{"compound": "intermetallic TiCo2Be", "space_group": "Fm-3m", "method": "PET-OMat-S (machine-learned potential)", "bulk modulus [GPa]": 185}
{"compound": "intermetallic Ir3Ni3Cd8", "space_group": "C2/m", "method": "GGA-PBEsol", "density of states within about 0.4 eV of the Fermi level [states/eV per atom]": 0.763}
{"compound": "Mn2Ni2N (manganese nickel nitride)", "space_group": "Cmmm", "method": "r²SCAN", "net moment [μB/atom]": 1.6}
{"compound": "trigonal elemental selenium", "space_group": "P3221", "method": "rVV10", "remark": "without LO-TO splitting", "top optical phonon [cm-1]": 193, "experiment": "highest zone-centre phonon 237 cm⁻¹ (Raman-active A1 mode)"}
{"compound": "AgBP2S6", "system": "sheet, -0.75% biaxial strain in its plane", "method": "PBE0@PBE", "electron affinity [eV]": 3.7}
{"compound": "dirubidium selenide", "space_group": "Fm-3m", "system": "in the unit cell of Rb2S", "method": "GW (G₀W₀@PBE)", "computed band gap [eV]": 3.6}
{"compound": "Ag2PbSnS4", "space_group": "C2/m", "method": "PET-MAD-S 1.6 (machine-learned potential)", "volume [Å³/atom]": 21}
{"compound": "ordered Sn0.25Ge0.125Si0.625", "space_group": "Pm", "method": "GGA-PBE", "remark": "doubtful: it includes the strain energy of another functional's geometry", "energy of formation [eV/atom]": 0.1}
{"compound": "face-centered cubic ruthenium metal", "method": "SCAN", "volume [Å³/atom]": 13, "experiment": "Ru (P63/mmc): volume 13.57 Å³/atom (diffraction)"}
{"compound": "CsLiO (cesium lithium oxide)", "space_group": "P63/mmc", "method": "GGA-PBE", "mean electron mass [m_e]": 0.51}
{"compound": "HfSnGe2O8", "space_group": "I-4", "system": "+1.6% uniaxial strain along [001]", "method": "HSE06@PBE", "computed smallest direct gap [eV]": 4.125}
{"compound": "InScO3", "space_group": "P3m1", "method": "LDA", "mean electron mass [m_e]": 0.37}
{"compound": "NbReS2Se2", "space_group": "P-6m2", "method": "PBE+D3(BJ)", "volume [Å³/atom]": 19}
{"compound": "ordered Ta0.5Nb0.5VO5", "space_group": "Amm2", "method": "GGA-PBE", "longest distance from O to its first shell of neighbours [Å]": 1.953}
{"compound": "NaLaSn2O6 (sodium lanthanum tin oxide)", "space_group": "Fm-3m", "system": "under 12 GPa", "method": "MACE-MPA-0 (machine-learned potential)", "enthalpy relative to the P4/mmm structure [meV/atom]": 67.53}
{"compound": "HfPdGe (hafnium palladium germanide)", "space_group": "P4/nmm", "method": "vdW-DF-cx", "density of states within about 0.2 eV of the Fermi level [states/eV per atom]": 0.706}
{"compound": "Zr2Nb4C3N3", "space_group": "P3m1", "method": "GGA-PBE", "density [g/cm³]": 7.675, "mean distance to the nearest neighbour [Å]": 2.227, "lattice constant a [Å]": 3.106, "lattice constant c [Å]": 16.37, "mean distance from the Zr site to its 6 nearest neighbours [Å]": 2.292}
{"compound": "BaCuCoF7 (barium copper cobalt fluoride)", "space_group": "C2", "method": "PBE+U", "volume [Å³/atom]": 14}
{"compound": "TaSi4C3Ge2", "space_group": "P3m1", "system": "under 0.5 GPa", "method": "r²SCAN", "density of states within about 0.2 eV of the Fermi level [states/eV per atom]": 0.273}
{"compound": "La2GeSiO7", "space_group": "Cm", "method": "GGA-PBE", "mean distance from the La site to its 6 nearest neighbours [Å]": 2.434}
{"compound": "RuIrGeSi", "space_group": "P21", "method": "r²SCAN", "density [g/cm³]": 11.44, "mean distance to the nearest neighbour [Å]": 2.382, "lattice constant a [Å]": 4.807, "lattice constant b [Å]": 4.850, "lattice constant c [Å]": 4.906, "β of the conventional cell [°]": 91.31}
{"compound": "cadmium(II) fluoride", "space_group": "P42/mnm", "system": "-1.2% equibiaxial strain in (001)", "method": "GGA-PBE", "remark": "doubtful", "hole mass (harmonic mean over directions) [m_e]": 1.536}
{"compound": "tantalum(IV) telluride", "system": "2D sheet", "method": "GGA-PBEsol", "remark": "doubtful", "density of states within about 0.2 eV of the Fermi level [states/eV per atom]": 0.655}
{"compound": "ScGa3Al2N6 (scandium gallium aluminum nitride)", "space_group": "Cm", "method": "PET-OMAD-S (machine-learned potential)", "energy of formation [eV/atom]": -1.1}